{"formula": "Na2Pb2Se3", "sg": "C2/c", "xc": "r2SCAN+rVV10", "density [g/cm³]": 5.57, "cohesive energy [eV/atom]": 3.23}
{"formula": "ZnI2", "sg": "I-42d", "xc": "r2SCAN+rVV10", "calculated band gap [eV]": 3.39, "measured": "ZnI2 (I41/acd): band gap 4.75 eV"}
{"formula": "HgO", "sg": "P42/ncm", "xc": "r2SCAN+rVV10", "volume [Å³/atom]": 17.9, "measured": "HgO (Imm2): volume 16.13 Å³/atom (diffraction)"}
{"formula": "TlEuI3", "sg": "Cmcm", "xc": "r2SCAN+rVV10", "energy of formation [eV/atom]": -1.40}